crystal; space group; experiment; theory; remark; result
Ni2 O6 Sb1 Sc1; R3; ordered moment 1.72 μB (for Ni, 4 K, neutron powder diffraction); r2SCAN+U+rVV10; -; "largest atomic moment 1.68 μB; magnetisation 0.00 T; lead of parallel spins over the best other order -15 meV per magnetic atom"
Hf7Re(P2O7)8; P1; -; r²SCAN; the magnetic order is undecided; "largest atomic moment 1.47 μB; magnetisation 0.03 T; lead of parallel spins over the best other order 0.0 meV per magnetic atom"
Mg3 Y4 Zn1; P4/mmm; -; r2SCAN+rVV10; -; "largest atomic moment 0.12 μB; magnetisation 0.02 T; size of the spin polarisation at Fermi level 4 %"
Ag7 F48 Ga1 K24; P-1; -; r²SCAN; the magnetic order is undecided; "largest atomic moment 0.96 μB; magnetisation 0.05 T; lead of parallel spins over the best other order -1 meV per magnetic atom"